Simulation summary

* ordered W0.5Mo0.5SSe in P3m1, no. 156, +4.5% biaxial strain parallel to (0001), zero out-of-plane strain: PBE0@PBE calculated band-gap energy 1.5 eV [observed: W0.5Mo0.5SSe (alloy, P63/mmc): optical gap 1.74 eV (nanostructure, UV-Vis absorbance)]
* tetragonal molybdenum monoboride, +3% biaxial strain parallel to (100), zero out-of-plane strain: r²SCAN average nearest-neighbor distance 2.124 Å, shortest B–neighbor distance in the first coordination shell 1.875 Å, longest center-to-vertex distance in the B coordination polyhedron 1.915 Å
* hexagonal lithium phosphide in P6_3/mmc, no. 194: WC elastic stiffness coefficient c33 101.6 GPa, elastic stiffness coefficient c44 25.21 GPa
* Al3B4N6P in Imm2, no. 44, +1% isotropic strain within the (100) plane: GGA-PBE V/N 9 Å3/atom
* Hf2NiCu in Amm2, no. 38, +0.5% isotropic strain within the (001) plane: GGA-PBEsol longest center-to-vertex distance in the Cu coordination polyhedron 2.720 Å
* ordered Ge0.5Si0.5O2 in F-43m, no. 216: rigid-ion Morse (force field) longitudinal wave velocity of the polycrystalline aggregate 8.587 km/s, aggregate shear-wave velocity V_S 4.122 km/s, elastic Debye temperature θ_D 518.3 K
* Ge5Sn in I-4m2, -0.75% uniaxial strain along [001]: CHGNet 0.3.0 (machine-learned potential) (remark: doubtful: it relaxed to a cell whose proportions differ from the given one's by over 8%) strain-induced change in total energy 0.012 meV per atom, tension-positive uniaxial stress -0.043 GPa
* CoNiSi4 in Imma, no. 74: GGA-PBE V/N 13 Å3/atom